Simulation summary

## hexagonal chromium diarsenide (CrAs2) in P-6m2, no. 187
RPA@r2SCAN results
formation enthalpy: -0.1 eV atom⁻¹

## trigonal NaLiTa2S4 in P-3m1, no. 164
PET-OMAD-S (machine-learned potential) results
mean atomic volume: 16 Å^3/atom

## B2 cobalt aluminide in Pm-3m, no. 221
PET-OMat-S (machine-learned potential) results
longitudinal acoustic velocity (polycrystalline average): 7.117 km/s
polycrystalline transverse sound velocity: 4.067 km/s
θD from elastic constants: 594.5 K
experiment: Debye temperature 630 K (calorimetric, adiabatic low-temperature calorimetry)

## tetragonal Au2In3Sn2 in I4mm, no. 107
DFT (PBEsol) results
formation enthalpy: -0.1 eV atom⁻¹

## orthorhombic Ce2MnCuSi4 in Amm2, no. 38
PET-OMat-S (machine-learned potential) results
formation enthalpy: -0.6 eV atom⁻¹

## Cu3InSe6 in Cmmm
MACE-MPA-0 (machine-learned potential) results
formation enthalpy: -0.1 eV atom⁻¹

## monoclinic Li2CrBr4 in C2/m, no. 12
DFT (PBEsol) results
electron effective mass: 1.08 m_e

## trigonal Rh2Ni in P-3m1, no. 164
DFT (PBEsol) results
mean atomic volume: 13 Å^3/atom

## trigonal Ba3As2S8 in P-3m1, no. 164
DD-r2SCANH results
theoretical band-gap energy: 2.7 eV

## tetragonal Fe5Ge in P4/mmm, no. 123
DFT-LDA results
magnetic moment: 1.9 Bohr magnetons per atom

## orthorhombic Sn2Si2CGe3 in Cmm2, no. 35
HSE06 hybrid DFT results
remark: doubtful: it includes the strain energy of another functional's geometry
formation enthalpy: 0.4 eV atom⁻¹

## trigonal PbMnWO6 in P312, no. 149
MACE-MPA-0 (machine-learned potential) results
lowest optical phonon frequency at Γ (imaginary shown as negative): 63.59 cm^-1